DFT results

Compound  Symmetry  System  Functional  Remark  Result  measured
Nb2Se5  I4/mmm  -  MACE-MPA-0 (machine-learned potential)  -  GH 8.25 GPa; VRH Young's modulus 22.84 GPa; stiffness matrix element C11 53.56 GPa; stiffness matrix element C12 49.22 GPa; stiffness matrix element C13 22.40 GPa; stiffness matrix element C33 32.15 GPa  -
CdZn3O4  P-43m  -  MACE-MPA-0+D3(BJ) (machine-learned potential)  -  GH 30.90 GPa; VRH Young's modulus 85.52 GPa; stiffness matrix element C11 143.1 GPa; stiffness matrix element C12 112.4 GPa; stiffness matrix element C44 49.22 GPa  -
SnZrBa2O6  P4/mmm  -  SevenNet-l3i5 (machine-learned potential)  -  GH 88.76 GPa; VRH Young's modulus 221.7 GPa; stiffness matrix element C11 267.1 GPa; stiffness matrix element C12 98.63 GPa; stiffness matrix element C13 81.33 GPa; stiffness matrix element C33 268.1 GPa  -
Nb4Ta2HfN7  C2/m  -  SevenNet-0 (machine-learned potential)  -  GH 96.03 GPa; VRH Young's modulus 260.9 GPa; Poisson's ratio (Hill) 0.359; polycrystalline longitudinal elastic wave velocity vl 6.358 km/s; transverse wave speed cT in a polycrystalline solid 2.985 km/s; Debye temperature from elastic constants 448.2 K  -
MnIrSb  F-43m  in the unit cell of NiMnSb  CHGNet 0.3.0 (machine-learned potential)  -  GH 6.89 GPa; VRH Young's modulus 20.40 GPa; stiffness matrix element C11 187.9 GPa; stiffness matrix element C12 175.8 GPa; stiffness matrix element C44 7.51 GPa; Poisson's ratio (Hill) 0.481  -
AlPtCuTi  P4mm  -  SevenNet-l3i5 (machine-learned potential)  -  GH 23.40 GPa; VRH Young's modulus 66.32 GPa; stiffness matrix element C11 133.1 GPa; stiffness matrix element C12 128.2 GPa; stiffness matrix element C13 130.8 GPa; stiffness matrix element C33 179.4 GPa  -
KLaHf2O6  Pmm2  -  MACE-MPA-0+D3(BJ) (machine-learned potential)  -  GH 83.84 GPa; VRH Young's modulus 212.9 GPa; Poisson's ratio (Hill) 0.269; polycrystalline longitudinal elastic wave velocity vl 5.930 km/s; transverse wave speed cT in a polycrystalline solid 3.331 km/s; Debye temperature from elastic constants 459.3 K  -
cuprite Cu2O  -  -  MACE-MPA-0 (machine-learned potential)  -  GH 8.60 GPa; VRH Young's modulus 25.18 GPa; stiffness matrix element C11 130.9 GPa; stiffness matrix element C12 107.3 GPa; stiffness matrix element C44 6.95 GPa; Poisson's ratio (Hill) 0.464  shear modulus = 10.35 GPa (Cu2O type, Hill average from single-crystal elastic constants, ultrasonic pulse), Young's modulus = 30.12 GPa, C11 = 116.5 GPa (pulse-echo), C12 = 100.3 GPa (pulse-echo), C44 = 13.6 GPa (cuprite, 293 K), Poisson's ratio = 0.453 (Cu2O type, 293 K, Hill average from single-crystal elastic constants, ultrasonic pulse)
Ca3CTe  Pm-3m  -  RPBE  doubtful  GH 38.14 GPa; VRH Young's modulus 88.90 GPa; stiffness matrix element C11 97.55 GPa; stiffness matrix element C12 17.62 GPa; stiffness matrix element C44 36.98 GPa; Poisson's ratio (Hill) 0.165  -
MoTa5C6  P-3m1  -  PET-MAD-S 1.6 (machine-learned potential)  -  GH 140.3 GPa; VRH Young's modulus 357.4 GPa; stiffness matrix element C11 440.6 GPa; stiffness matrix element C12 149.4 GPa; stiffness matrix element C13 201.4 GPa; stiffness matrix element C33 382.1 GPa  -
Li2SbNbO6  P4/m  -  SevenNet-l3i5 (machine-learned potential)  -  GH 89.77 GPa; VRH Young's modulus 221.5 GPa; stiffness matrix element C11 220.8 GPa; stiffness matrix element C12 112.9 GPa; stiffness matrix element C13 47.10 GPa; stiffness matrix element C33 407.8 GPa  -
NbTi2N3  Cmcm  -  MACE-MPA-0 (machine-learned potential)  -  GH 130.4 GPa; VRH Young's modulus 336.6 GPa; Γ-point frequency of the computational cell's topmost phonon branch 545.5 cm-1; total energy with respect to the I4/mmm-ordered phase 2.033 meV atom⁻¹; Poisson's ratio (Hill) 0.290; polycrystalline longitudinal elastic wave velocity vl 8.315 km/s  -
SnGe2  I4/mmm  -  GFN1-xTB (tight binding)  -  GH 44.48 GPa; VRH Young's modulus 120.7 GPa; E − E(P3m1) 68.83 meV atom⁻¹  -
Si  Ia-3  -  PET-OMAD-S (machine-learned potential)  -  GH 38.79 GPa; VRH Young's modulus 101.0 GPa; E − E(Cmcm) 23.05 meV atom⁻¹; Poisson's ratio (Hill) 0.302; empirically estimated Vickers hardness 5.858 GPa; polycrystalline longitudinal elastic wave velocity vl 7.253 km/s  Si (Fd-3m): shear modulus = 68.1 GPa (isotropic-solid value), Young's modulus = 160 GPa (300 K, nominal value), Poisson's ratio = 0.22 (298 K), microindentation hardness = 1150 kgf/mm², longitudinal speed of sound = 9.04 km/s
ordered InP0.375As0.625  Pm  46% unlike-species pairs, Pm ordering  SevenNet-0 (machine-learned potential)  -  GH 20.16 GPa; VRH Young's modulus 52.88 GPa; total energy minus that of the Amm2 configuration in which 42% of pairs are unlike -0.424 meV atom⁻¹; Poisson's ratio (Hill) 0.311; empirically estimated Vickers hardness 3.045 GPa; polycrystalline longitudinal elastic wave velocity vl 3.799 km/s  -
LuLaK2Te4  C2/m  -  MACE-MPA-0+D3(BJ) (machine-learned potential)  -  GH 16.48 GPa; VRH Young's modulus 41.14 GPa; Poisson's ratio (Hill) 0.248; polycrystalline longitudinal elastic wave velocity vl 3.045 km/s; transverse wave speed cT in a polycrystalline solid 1.762 km/s; Debye temperature from elastic constants 177.5 K  -
PbTiBa2O6  Fm-3m  -  SevenNet-l3i5 (machine-learned potential)  -  GH 76.77 GPa; VRH Young's modulus 194.1 GPa; stiffness matrix element C11 235.7 GPa; stiffness matrix element C12 88.08 GPa; stiffness matrix element C44 78.81 GPa; Poisson's ratio (Hill) 0.264  -
PbLi2Sb2O7  I4/mmm  -  MACE-MPA-0 (machine-learned potential)  -  GH 68.53 GPa; VRH Young's modulus 169.8 GPa; stiffness matrix element C11 241.4 GPa; stiffness matrix element C12 82.35 GPa; stiffness matrix element C13 69.62 GPa; stiffness matrix element C33 117.5 GPa  -
PbZnSTe  R3m  -  PET-OMAD-S (machine-learned potential)  -  GH 13.82 GPa; VRH Young's modulus 38.31 GPa; stiffness matrix element C11 76.83 GPa; stiffness matrix element C12 50.43 GPa; stiffness matrix element C13 47.21 GPa; stiffness matrix element C33 64.95 GPa  -
ordered Sc0.5In0.25Al0.25N  C2/m  -  DFT-PBEsol  -  GH 130.8 GPa; VRH Young's modulus 323.4 GPa; Poisson's ratio (Hill) 0.236; polycrystalline longitudinal elastic wave velocity vl 8.328 km/s; transverse wave speed cT in a polycrystalline solid 4.894 km/s  -
Co6W  I4/mmm  -  PET-OMat-S (machine-learned potential)  -  GH 95.48 GPa; VRH Young's modulus 248.4 GPa; Poisson's ratio (Hill) 0.301; polycrystalline longitudinal elastic wave velocity vl 5.523 km/s; transverse wave speed cT in a polycrystalline solid 2.949 km/s; Debye temperature from elastic constants 433.1 K  -
Ga4P2AsSb  Cm  -  GFN1-xTB (tight binding)  -  GH 31.21 GPa; VRH Young's modulus 80.23 GPa; Poisson's ratio (Hill) 0.285; empirically estimated Vickers hardness 4.713 GPa; polycrystalline longitudinal elastic wave velocity vl 4.756 km/s; transverse wave speed cT in a polycrystalline solid 2.608 km/s  -
galena (PbS)  Fm-3m  -  DFT (LDA)  -  GH 31.37 GPa; VRH Young's modulus 80.90 GPa; Poisson's ratio (Hill) 0.289  shear modulus = 34.3 GPa (treated as isotropic solid), Young's modulus = 83.3 GPa (galena, isotropic mean value for mineral), Poisson's ratio = 0.27 (polycrystal, PECS sintered)
Al4NP2As  R3m  -  GFN1-xTB (tight binding)  -  GH 31.43 GPa; VRH Young's modulus 82.33 GPa; stiffness matrix element C11 121.8 GPa; stiffness matrix element C12 53.82 GPa; stiffness matrix element C13 41.12 GPa; stiffness matrix element C33 133.2 GPa  -